Computed values

Crystal & Symmetry & System & measured & Method & Remark & Result \\
\hline
orthorhombic Ti$_3$CuO (titanium copper oxide) & Cmcm & (131) slab & - & DFT (PBEsol) & - & surface energy 2.14 J/m² \\
wurtzite ZnO & P63mc & C on O's site & - & r2SCAN, against HSE06's band edges & - & defect's donor level, below the conduction-band bottom 1.18 eV; defect's acceptor level, above the valence-band top 2.21 eV; defect's deepest level, from the nearer band edge 1.18 eV \\
PrPtSi & I41md & (103) surface & - & DFT (r2SCAN) & - & surface energy 1.42 J/m² \\
triclinic (H$_3$O)$_4$AgHfF$_{12}$ & P$\bar{1}$ & - & - & r2SCAN+rVV10 & the magnetic order is undecided & magnetic moment 0.03 μB per atom \\
hexagonal Zr$_4$GaC$_2$ (zirconium gallium carbide) & P6$_3$/mmc & - & - & r2SCAN+rVV10 & - & bulk modulus 136 GPa \\
monoclinic Gd(OH)$_2$Cl & P2$_1$/m & - & - & DFT (r2SCAN) & - & formation energy -2.27 eV per atom \\
tetragonal ScZr$_2$Sb (scandium zirconium antimonide) & P4$_2$/mmc & - & - & DFT (PBEsol) & - & magnetic moment 0.00 μB per atom \\
monoclinic Zr$_8$ON$_2$ & C2/m & (111) slab & - & DFT (r2SCAN) & - & surface energy 1.94 J/m² \\
monoclinic ordered IrSb$_{0.125}$As$_{2.875}$ & Pm & (001) slab & - & DFT (r2SCAN) & may be polar & surface energy 1.25 J/m² \\
tetragonal Fe$_4$Al$_3$ intermetallic & I4/mmm & - & - & DFT (r2SCAN) & - & magnetic moment 0.00 μB per atom \\
monoclinic Ba$_2$Y$_2$O$_5$ (barium yttrium oxide) & C2/m & - & - & DFT (r2SCAN) & - & volume 17.4 Å³ per atom \\
cubic ordered Cd$_{0.75}$Zn$_{0.25}$Se & P$\bar{4}$3m & - & - & evGW0 & - & theoretical band gap 2.01 eV \\
NpRuGa2 & Cmcm & - & - & DFT (r2SCAN) & - & formation energy -0.50 eV per atom \\
NdCu4Si2 & P42/mnm & - & - & DFT (r2SCAN) & - & volume 14.9 Å³ per atom \\
monoclinic Sr$_2$MgWO$_6$ (strontium magnesium tungsten oxide) & C2/m & - & Sr2MgWO6 (I4/m): optical gap = 3.6 eV (at room temperature, from the onset of optical absorption) & hybrid DFT (HSE06) & - & theoretical least direct gap 4.49 eV \\
tetragonal La$_3$MgAl$_2$ intermetallic & P4/mmm & - & - & DFT (r2SCAN) & - & magnetic moment 0.00 μB per atom \\
orthorhombic Ba$_2$TeBr$_2$ & Pnma & - & - & DFT (r2SCAN) & - & volume 39.7 Å³ per atom \\
tetragonal NiCd$_4$Zn$_3$Sn$_8$Sb$_{16}$ & I$\bar{4}$ & - & - & r2SCANh & - & formation energy -0.09 eV per atom \\
cubic ZnMn$_2$Te$_4$ (zinc manganese telluride) & Fd$\bar{3}$m & - & - & DFT (r2SCAN) & - & energy of the cheapest swap of two unlike atoms 0.72 eV \\
triclinic Bi$_8$In$_3$Nb$_4$MoO$_{28}$ & P1 & (112) slab & - & DFT (r2SCAN) & - & surface energy 0.78 J/m² \\
monoclinic Zr$_5$TaC$_6$ (zirconium tantalum carbide) & C2/m & (10$\bar{1}$) slab & - & the study of adsorption in HSE06 (starting from r2SCAN's structures) & - & adsorption energy of H by HSE06 -0.48 eV; adsorption energy of OH by HSE06 -0.049 eV; adsorption energy of H less that of OH by HSE06 -0.43 eV \\
cubic Cu$_6$MgO$_8$ (copper magnesium oxide) & Fm$\bar{3}$m & (111) slab & - & DFT (r2SCAN) & - & adsorption energy of H by r2SCAN -1.64 eV; adsorption energy of CH3 by r2SCAN -0.35 eV; adsorption energy of H less that of CH3 by r2SCAN -1.30 eV \\
monoclinic Cu$_2$Cd$_3$Cl$_8$ (copper cadmium chloride) & C2/m & - & - & r2SCAN+rVV10 & - & shear modulus 13 GPa; Young's modulus 33 GPa \\
orthorhombic Li$_2$O (lithium oxide) & Pnma & - & - & DFT (r2SCAN) & - & magnetic moment 0.00 μB per atom \\
tetragonal Mg$_2$SnGeP$_4$ & I$\bar{4}$ & face: (1 1 0) & - & a search for surface states (r2SCAN) & - & theoretical part of the gap that surface states fill 0.65 eV; theoretical reach of filled surface states into the gap 0.00 eV; theoretical reach of empty surface states into the gap 0.65 eV \\
PuAl2Ge & P4/mmm & - & - & DFT (r2SCAN) & - & shear modulus 65 GPa; Young's modulus 154 GPa \\
hexagonal Al$_4$Zr$_{16}$CN$_{12}$ & P6$_3$mc & spin polarisation off & - & DFT (r2SCAN) & - & density 6.32 g/cm³; cohesive energy 6.66 eV/atom; states at Fermi level 0.18 per eV per atom \\
cubic TiW$_3$ intermetallic & Fm$\bar{3}$m & Si interstitial defect ($\mathrm{Si_{i}}$) & - & DFT (r2SCAN) & - & binding energy of one added Si atom -4.42 eV; volume that one added Si atom takes up 20.6 Å³; change of the cell's net moment with one Si atom added 0.00 μB \\
hübnerite (MnWO4) & - & - & - & hybrid DFT (HSE06) & - & theoretical band gap 3.06 eV \\
CaAl2Si2 & P-3m1 & (20-21) surface & - & DFT (r2SCAN) & - & work function 3.35 eV \\
Ba8Sr8Ti15SnO48 & I4mm & (100) surface & - & DFT (r2SCAN) & may be polar & surface energy 1.60 J/m² \\
trigonal Mg$_2$Ga$_2$SeS$_4$ & P$\bar{3}$m1 & - & - & hybrid DFT (HSE06) & - & theoretical least direct gap 1.34 eV \\